Simulation summary

SCAN run on Ga2O3, (100)-oriented slab, thickness ~12 Å, Al replacing the outermost Ga atoms finished: electron affinity (EA) = 4.2 eV
GGA-PBE run on SiZr2 in I4/mcm, (101) surface, 10.3 Å thick finished: D(E) averaged from about 0.2 eV below to about 0.2 eV above EF = 0.783 states/eV per atom
SCAN run on C2Mg in I4/mmm, (001) surface, 11.2 Å thick finished: valence band maximum below the vacuum level = 7.1 eV
HSE run on CdMnTe2 in P3m1, (11-20) surface, 6.8 Å film (remark: not the ground state) finished: net magnetization = 1.2 μB/atom
GGA-PBEsol run on MgCu2-type V2Zr, titanium dopant on a zirconium site (Ti_{Zr}), site fraction 1/8 finished: substitution energy E_sub = 0.2 eV
PBE+D3(BJ) run on AlGaMgS4 in R3m finished: heat of formation = -1.0 eV/atom
GGA-PBEsol run on AgGe2Na3S6 in P1 (remark: doubtful) finished: orientationally averaged effective hole mass (harmonic average) = 1.275 mₑ
HSE06@PBE run on zincblende GeSi, (110) surface, 4.0 Å thick hydrogen-passivated film finished: electron affinity (EA) = 2.6 eV
rev-vdW-DF2 run on HfTiN in Cmmm, (010) surface, 14.9 Å film (remark: doubtful: it includes the strain energy of another functional's geometry) finished: surface energy per unit area = 2.9 J/m^2
GGA-PBEsol run on AuCSr2 in Cmcm, (001) surface, 10.0 Å thick finished: WF = 2.9 eV
GGA-PBEsol run on H2Li2O5S in P21 finished: volume per atom = 10 Å³/atom [lab value: volume 10.33 Å³/atom (diffraction)]
PET-OMAD-S (machine-learned potential) run on N2NbTa in P-6m2, (11-20) surface, 5.9 Å thick finished: surface energy per unit area = 2.9 J/m^2
GGA-PBEsol run on hexagonal CdTe in P63mc, (10-10) surface, 15.9 Å thick finished: computed minimum vertical band gap = 1.133 eV [lab value: CdTe (P63mc): band gap 1.47 eV (film, UV-Vis absorption)]
r²SCAN run on β-N4Si3 finished: volume per atom = 10 Å³/atom [lab value: volume 10.42 Å³/atom (diffraction)]
GGA-PBEsol run on AlAs3In2 in Imm2, (100) surface, 6.3 Å thick finished: ⟨dNN⟩ = 2.518 Å, slab thickness between the outermost nuclei = 4.777 Å, minimum atomic pair distance r_min = 2.433 Å
optB88-vdW run on FeB-type HfSi, (100) surface, 10.4 Å thick finished: surface energy per unit area = 2.6 J/m^2
PBE+D3 run on Ge2S3Se, P substituting for Se in a sheet, 1 in 6 (remark: doubtful) finished: substitution energy E_sub = 1.4 eV
SevenNet-0 (machine-learned potential) run on V4GeS8 in I-4m2, neutral S vacancy (4-fold site), 26-atom cell, from the pure elements finished: formation enthalpy = 1.5 eV
GGA-PBEsol run on GeSn in F-43m, (110) surface, 8.6 Å thick hydrogen-passivated film finished: valence band maximum below the vacuum level = 4.5 eV
GGA-PBE run on SnSiGe2 in R3m, (11-20) surface, 8.4 Å film, hydrogen-capped finished: valence band maximum below the vacuum level = 4.6 eV
PET-MAD-S 1.6 (machine-learned potential) run on AsClMg2 in R3m, (11-20) surface, 4.4 Å thick finished: surface energy per unit area = 0.3 J/m^2
PBEsol+D3(BJ) run on SSeSn, (110)-oriented slab, roughly 8 Å in thickness, corresponding to a {100} face of the cubic parent finished: electron affinity (EA) = 5.1 eV
GGA-PBEsol run on Si4TaTi3 in Pmmm, neutral antisite tantalum on the silicon sublattice (TaSi) (site 1 of 2), relative to the pure elements, supercell of 32 atoms finished: formation enthalpy = 1.1 eV
SevenNet-0 (machine-learned potential) run on AlF4Li in P-43m, (110) surface, 8.8 Å thick finished: surface energy per unit area = 0.3 J/m^2